DFT results

TiV (Pm-3m) | PBEsol | formation enthalpy: 0.12 eV/atom
PdVSe<sub>4</sub> (R-3m), j: 0.32, double counting: fixed, bands: r2scan, kelvin: 600 | r2SCAN+DMFT at 600 K with J = 0.32 eV and a fixed double counting, paramagnetic | DMFT-calculated electronic gap of the paramagnet: 0.0 eV | maximum persistent local magnetic moment along one axis in the paramagnetic state (DMFT): 0.55 Bohr magnetons | max. local √⟨m_z²⟩ (DMFT): 1.71 Bohr magnetons
NaCdAs (P4/nmm) | r2SCAN | average volume per atom: 23.6 Å³/atom [experiment: NaCdAs (Pnma): volume = 22.71 Å³/atom (diffraction)]
chromium monotelluride (Fm-3m) | r2SCAN+rVV10 | calculated density: 6.43 g/cm^3 | energy of cohesion: 3.48 eV/atom | N(E<sub>F</sub>): 0.364 per eV per atom
BiSc<sub>3</sub>O<sub>6</sub> (Pc) | r2SCAN+rVV10 | total magnetic moment per atom: 0.00 μB per atom
(0001)-oriented LiZn<sub>2</sub>ScS<sub>4</sub> surface (P3m1) | r2SCAN+rVV10 | γ<sub>surf</sub>: 0.56 J m-2
elpasolite-type Rb<sub>2</sub>NaAlF<sub>6</sub> | r2SCAN | calculated density: 3.93 g/cm^3 | energy relative to the most stable decomposition products: -46 meV per atom | energy of cohesion: 4.60 eV/atom
TiTa<sub>3</sub>C (P2<sub>1</sub>/m) | r2SCAN | average volume per atom: 15.3 Å³/atom